Computed values

Formula	Symmetry	Case	Method	Remark	Result	experiment
rhombohedral perovskite CuLaO3	-	-	PBEsol+DMFT	-	largest paramagnetic-state d-shell local moment at long times 0.109 Bohr magnetons; largest instantaneous d-shell magnetic moment 0.941 Bohr magnetons	-
HfPdAgIn	F-43m	-	PBEsol	-	softest optical mode frequency at q = 0 (negative if unstable) 103.5 cm-1	-
Br2O2Pb4S(010) slab	C2/m	8.1 Å thin film	r²SCAN+rVV10	-	electron affinity χ 2.9 eV	-
N6NbTi3Zr2	Pm	neutral Zr antisite on the Ti site (ZrTi) (site 1 of 3), pure-element reservoirs, 24-atom supercell	rev-vdW-DF2	doubtful: it includes the strain energy of another functional's geometry	E_f 0.0 eV	-
CdZn5S5Se	Cm	neutral S vacancy (site 1 of 5), 36-atom cell	TASK	-	theoretical largest energy gap near the Fermi level 2.539 eV; theoretical energy of the lowest unoccupied state relative to the highest occupied state 2.539 eV	-
scheelite-type O4SiZr	-	H dopant on an O site (HO), on 1 of 16 sublattice sites	r²SCAN+rVV10	-	ΔE_sub 6.3 eV	-
S2Se5Sr8Te	Immm	-	PBEsol	-	hole conductivity effective mass (directional harmonic mean) 0.460 mₑ; energy relative to the composition-weighted average of Sr4SSe3 and Sr4STe3 in their Cmmm forms 4.776 meV atom⁻¹	-
Ag4GeHg2S2SiTe6	Cm	-	PBEsol	-	E_form -0.1 eV per atom	-
As2Rh2Sr(110) slab	P2_1/c	7.8 Å thin film	rev-vdW-DF2	-	DOS near EF (about ±0.4 eV) 0.408 states/eV per atom	-
palmierite-type O8Sr3V2	-	Al dopant on a vanadium site (Al_{V}), 25% Al-doped	TASK	doubtful: the cell's symmetry or starting geometry may have kept it from a lower structure	highest spin magnetic moment among all atomic sites 0.457 Bohr magnetons	-
In4Au3SnBi	P3m1	Pb substituting for In (site 2 of 4), 1 in 16	r²SCAN+SOC	doubtful: it includes the strain energy of another functional's geometry	ΔE_sub 0.5 eV	-
CHfN3Ti3	Pm-3m	-	HSE06	-	DOS near EF (about ±0.4 eV) 0.315 states/eV per atom	-
chalcopyrite Sb2SnZn	-	P dopant on a Sn site (PSn), on 1 of 8 sublattice sites	LDA	doubtful: it includes the strain energy of another functional's geometry	ΔE_sub 1.0 eV	-
CaLiSb(001) slab	Pnma	12.3 Å thin film	PBEsol	-	electron affinity χ 1.9 eV	-
Ti2W	P-3m1	Ta dopant on a Ti site (TaTi), on 1 of 36 sublattice sites	HSE06	doubtful: the cell isn't fully relaxed	DOS near EF (about ±0.4 eV) 1.006 states/eV per atom	-
SrTiO3	R-3	(10-11) surface, 13.3 Å film	r²SCAN+D3(BJ)	-	electron affinity χ 0.8 eV	SrTiO3 (perovskite, Pm-3m): electron affinity 4.1 eV (single crystal)
AuMg4Pd5(110) slab	P4/mmm	9.1 Å thin film	HSE06	-	workfunction 4.1 eV	-
Pb4SSe2Te	Cmmm	As substituting for Se, 1 in 8	PBEsol	-	ΔE_sub 1.6 eV	-
Ti3RuPd4	P4/mmm	(110) surface, 11.2 Å film	PBEsol	-	workfunction 4.5 eV	-
HgO3V	P-1	-	r²SCAN+D3(BJ)	-	theoretical minimum direct energy gap 2.360 eV	-
AuBaBiPtSb	P2_1/m	-	PBEsol	-	theoretical band gap 0.0 eV	-
KN3(11-20) slab	R-3m	10.3 Å thin film	N12-SX	-	ionisation energy 5.5 eV	-
TiPdZn2	F-43m	-	r²SCAN+SOC	-	E_form -0.4 eV per atom	-
PdSe2Sn(11-20) slab	R-3m	5.9 Å thin film	rVV10	-	DOS near EF (about ±0.2 eV) 0.620 states/eV per atom	-
AlFe2Hf2InIrRh	I2_12_12_1	-	HSE06	-	cell volume per atom 15 Å^3/atom	-
Hg2Se3TeZn2	P-4m2	neutral F interstitial (F_{i}), simulation box of 32 atoms	HISS	-	theoretical largest energy gap near the Fermi level 0.489 eV; highest spin magnetic moment among all atomic sites 0.333 Bohr magnetons	-
Li4Os4PbSn3V4	P-43m	-	LDA	doubtful: it includes the strain energy of another functional's geometry	E_form -0.1 eV per atom	-
epsilon-InSe	P-6m2	sheet, 1 layer	optB88-vdW	-	ionisation energy 6.2 eV	-
ordered HgS0.25Te0.75	P-4m2	Sb dopant on a Te site (SbTe) (site 2 of 2), 16.7% Sb-doped	r2SCAN	-	lattice parameter a 4.493 Å; lattice constant c 13.01 Å; mean distance between the dopant and its 4 nearest neighbours 2.739 Å; ΔV_atom/V_atom -0.651 %	-
HLuOSe(100) slab	P2_1/m	5.1 Å thin film	optPBE-vdW	doubtful: it includes the strain energy of another functional's geometry	surface energy γ 0.5 J/m²	-
ordered CoGa0.25Al0.75	Pmmm	neutral Co vacancy (VCo) (next to 4 Al and 4 Ga), simulation box of 32 atoms	r2SCAN	-	average outward relaxation of the first-neighbor shell around the defect -0.080 Å; largest displacement magnitude among host-lattice atoms 0.092 Å	-
MoNb2P5Ta2	P-6m2	Bi dopant on a Ta site (BiTa), on 1 of 6 sublattice sites	r2SCAN	-	ΔE_sub 5.8 eV	-